Calculated properties

formula, symmetry, system, method, remark, top zone-centre optical mode [cm^-1], measured
ordered Sn0.25Ge0.75, "P-3m1, trigonal", (0001) plane strained biaxially by +4.5%, DFT-PBE, without LO-TO splitting, 243, -
delta-WN, "P-6m2, hexagonal", (0001) plane strained biaxially by -1.5%, DFT (LDA), without LO-TO splitting, 522, -
AlBN2, P3m1, -4.5% biaxial strain in the (0001) plane, DFT-PBEsol, without LO-TO splitting, 1038, -
ZrSi5N8, "Pm, monoclinic", -, MACE-MPA-0 (machine-learned potential), without LO-TO splitting, 938, -
LiCa3MgB3N6, R-3m, -, DFT-PBEsol, without LO-TO splitting, 1762, -
Au3Sn, "Fm-3m, cubic", cell parameters taken from Au3Pb, DFT (r2SCAN), without LO-TO splitting, 76, -
cubic SrTiO3, Pm-3m, -, DFT-PBE, without LO-TO splitting, 509, "highest zone-centre phonon = 546 cm⁻¹ (cubic perovskite, earlier experimental reports)"
TaTiSi2, R-3m, -, PET-OMat-S (machine-learned potential), without LO-TO splitting, 376, -